When hexagonal diamond Si (-0.5% biaxial strain in the (10-10) plane) is calculated with PBE, the length of lattice vector c is 6.331 Å, the density is 2.302 g/cc, the mean nearest-neighbor separation is 2.356 Å, the d_min(Si–first shell) is 2.356 Å, the distance from Si to its farthest first-shell neighbor is 2.371 Å and the (10-10) out-of-plane strain is 0.230 %. Experimentally, unstrained Si (Si(IV), hexagonal hP4, P63/mmc) has a = 3.8, c = 6.28 Å (293 K, metastable phase). Experimentally, unstrained Si (diamond type, Fd-3m) has a density of 2.33 g/cm³.

When Co2PdNiGe4 (No. 6) is calculated with PBEsol, the average volume per atom is 13.6 Å3/atom.

When HfZr2TaSi4 (No. 47) (at 4.5 GPa) is calculated with PBE, the mean density of states in a window of roughly ±0.2 eV centred on EF is 0.482 states/eV per atom.

When delta-CsPbI3 is calculated with PET-OMat-S (machine-learned potential), the E_form is -1.18 eV/atom. In experiments on it, the formation enthalpy is -538.9 kJ/mol, or -1.117 eV/atom (solution calorimetry in DMSO).